Simulation summary

Formula, Space group, Functional, Cell volume per atom [Å³/atom], expt.
ThIF₃, #187, r2SCAN, 22, -
Sr₂Sb, #139, r2SCAN, 38, volume 36.29 Å³/atom (diffraction)
diaspore-type Fe(OH)F, -, r²SCAN+U, 10, -
MoAlB₄, #191, r2SCAN, 9, -